Simulation summary

[r²SCAN+D3(BJ)] xenon difluoride [I4/mmm], at 2 GPa: lowest optical phonon at the zone centre (negative if imaginary) = 146.5 cm⁻¹
[DFT (PBEsol)] BaAgCuZn [R3m] (remark: doubtful): mean Fermi velocity = 5.445 10⁵ m/s
[DFT-LDA] ordered ScSe₀.₅Te₀.₅ [R-3m]: theoretical band gap = 0.0 eV
[DFT (PBEsol)] BaSrCdF₆ [Imm2]: volume = 16 Å³/atom
[DFT-LDA] Li2HgSiSe4 [I-4]: electron effective mass = 0.24 m_e
[HSE06 hybrid DFT] ZrReSn2S8 [C2/m]: theoretical band gap = 0.0 eV
[HSE12s] Ag₂Ga₂TeSe₃ [C2]: theoretical smallest direct gap = 1.452 eV
[r²SCAN+D3(BJ)] Ba₃GeS₃O₂ [Cmm2] (remark: doubtful): hole mass (harmonic mean over directions) = 0.728 m_e
[r2SCAN meta-GGA] Nb4Mo [I4/m], +0.5% biaxial strain in the (001) plane (remark: without LO-TO splitting): highest zone-center phonon = 220 cm-1
[PET-OMat-S (machine-learned potential)] Ir₇Rh [Fm-3m] (remark: without LO-TO splitting): highest zone-center phonon = 208 cm-1
[HISS] IrInO₄ [P2₁/c]: volume = 11 Å³/atom
[DFT (PBEsol)] Mg₃ZnY₂Si₄ [Fmmm]: bulk modulus = 78 GPa
[r2SCAN meta-GGA] MgZn₅S₄Se₂ [P3m1], ε_biax = +2% in the (0001) plane, all other strains zero: lowest optical phonon at the zone centre (negative if imaginary) = 37.06 cm⁻¹, mean electronic relative permittivity = 5.389, long-wavelength refractive index (mean over directions) = 2.321, birefringence (extraordinary less ordinary index) = -0.023
[DFT (PBEsol)] ZrNi2P2 [I4/mmm], -0.5% biaxial strain in the (100) plane: lowest optical phonon at the zone centre (negative if imaginary) = 159.2 cm⁻¹
[PET-OMat-S (machine-learned potential)] MgAgScTe₃ [Cm]: lowest optical phonon at the zone centre (negative if imaginary) = 23.47 cm⁻¹
[r2SCAN meta-GGA] Pb₂Cd₂S₃Te [R3m]: formation energy = -0.6 eV/atom
[DFT (PBEsol)] Tl2SnHg2Te4 [C2/m]: formation energy = -0.2 eV/atom
[PET-OMat-S (machine-learned potential)] TaRuIrRh [Pmmm]: lowest optical phonon at the zone centre (negative if imaginary) = 118.0 cm⁻¹
[GFN1-xTB (tight binding)] In₆P₂As₃Sb [Pmm2]: lowest optical phonon at the zone centre (negative if imaginary) = -30.67 cm⁻¹
[rVV10] ordered GaTe₀.₅Se₀.₅ [Pm]: volume = 29 Å³/atom
[r2SCAN meta-GGA] CdGaAlSSe₃ [P1]: mean electronic relative permittivity = 5.711, long-wavelength refractive index (mean over directions) = 2.390
[DFT (PBEsol)] Zn₄O₃S [I-42m], at 4 GPa (remark: without LO-TO splitting): highest zone-center phonon = 514 cm-1
[r2SCAN meta-GGA] lanthanum niobate [Cmc2₁]: volume = 14 Å³/atom [experiment: LaNbO4 (C2/c): volume = 13.85 Å³/atom (diffraction)]
[DFT-LDA] BaCa₂Ag [P4/mmm]: density of states within about 0.2 eV of the Fermi level = 1.148 states/eV per atom, mean Fermi velocity = 2.743 10⁵ m/s